Computed values

| Compound | Symmetry | System | Functional | Remark | Result | measured |
|---|---|---|---|---|---|---|
| CuAu-ordered Ga2PAs | P-4m2 | - | DFT-PBEsol | without LO-TO splitting | highest phonon wavenumber at q = 0 (without LO–TO splitting) 344 cm^-1 | - |
| Hg₂Mg₂SeTe₃ | Pmm2 | - | SevenNet-0 (machine-learned potential) | - | arithmetic mean of the Voigt and Reuss shear moduli 11.12 GPa; E_Hill 30.29 GPa | - |
| SiO₂ | Pna2₁ | biaxially strained by -3% in the (001) plane | vdW-DF2 | - | cell volume per atom 13.3 Å³ per atom | unstrained SiO2 (P3121): volume = 12.58 Å³/atom (diffraction) |
| ReWS₄ (rhenium tungsten sulfide) | P6̄m2 | - | DFT (LDA) | - | density of electronic states g(E) within roughly 0.2 eV on either side of the Fermi level 0.579 states/eV per atom | - |
| MnFe₂Pd₄Pt₅ intermetallic | Pmm2 | - | SevenNet-l3i5 (machine-learned potential) | - | minimum optical phonon frequency ω_min at the Γ point (imaginary modes negative) 64.05 cm^-1 | - |
| In₂Ga₃AlAs₆ (indium gallium aluminum arsenide) | Cm | biaxially strained by +1% in the (001) plane | DFT-HSE06 | - | calculated smallest direct gap 0.921 eV | - |
| In₅AlN₆ (indium aluminum nitride) | Cm | - | PET-OMAD-S (machine-learned potential) | - | cell volume per atom 14.6 Å³ per atom | - |
| Pb₃CdSn₂S₆ (lead cadmium tin sulfide) | Cmmm | biaxially strained by +1.5% in the (100) plane | DFT-r2SCAN | - | longest Pb–X distance (X = first-shell neighbor) 3.327 Å; relative change in the (100) interplanar spacing -0.420 % | - |
| SbBN₂ | R3 | with the lattice vectors of AlBN₂ | PBE+D3(BJ) | - | average nearest-neighbor distance 1.588 Å; mean bond length between the Sb site and its 3 nearest neighbours 2.005 Å | - |
| hexagonal Na₂CO₃ | - | - | RPBE+D3 | - | calculated electronic band gap 3.45 eV | - |
| SiC | P3m1 | - | DFT-r2SCAN | - | D(EF) 0.211 states/eV per atom | - |
| AgIn intermetallic | Pm | biaxially strained by -0.8% in the (001) plane | DFT-r2SCAN | - | cell volume per atom 20.8 Å³ per atom | - |
| GaAl3N4 | Pm | Pm order with 42% unlike pairs | DFT (LDA) | - | calculated electronic band gap 3.63 eV | Al0.75Ga0.25N (alloy, wurtzite, P63mc): band gap = 5.25 eV (film, 300 K, deep-UV photoluminescence) |
| SrCa₂F₆ (strontium calcium fluoride) | P3̄m1 | biaxially strained by -2.4% in the (0001) plane | PET-MAD-S 1.6 (machine-learned potential) | - | ΔE vs. the undeformed cell 6.904 meV/atom; average in-plane stress (tensile positive) -3.201 GPa | - |
| Cd₃SeTe₂ | C222 | biaxially strained by -1.5% in the (100) plane | DFT-r2SCAN | - | cell volume per atom 29.1 Å³ per atom | - |
| α-GaPO₄ | P3₁21 | - | MACE-MPA-0 (machine-learned potential) | - | energy difference ΔE with respect to the C2221 phase 8.68 meV/atom | - |
| LuCdGe | P63/mmc | on the lattice of LuAuGe | DFT-PBE | - | density of electronic states g(E) within roughly 0.2 eV on either side of the Fermi level 0.428 states/eV per atom | - |
| γ-TiCu | P4/nmm | +1% biaxial strain in the (100) plane, other dimensions held | WC | doubtful: it includes the strain energy of another functional's geometry | ΔE vs. the undeformed cell 3.109 meV/atom | - |
| Al₂TlCSb | P4mm | - | rSCAN | - | density of electronic states g(E) within roughly 0.2 eV on either side of the Fermi level 0.412 states/eV per atom | - |
| InGa5N6 | Cm | -2% biaxial strain in the (001) plane | DFT-PBE | - | electron effective mass m* 0.13 m_e | - |
| BaCuMnF6 | P-31c | - | PBE+U | - | cell volume per atom 16.5 Å³ per atom | - |
| ScBN₂ | P3m1 | at a pressure of 5 GPa | DFT-PBE | - | harmonic mean of the directional hole effective masses 1.008 m_e | - |
| rhombohedral Sb | R3̄m | at a pressure of 6 GPa | MACE-MPA-0 (machine-learned potential) | doubtful | cell volume per atom 27.1 Å³ per atom | Sb (R-3m) at ambient pressure: volume = 30.14 Å³/atom (diffraction) |
| GeYSbTe₄ | - | sheet | DFT-PBE | - | calculated electronic band gap 0.75 eV | - |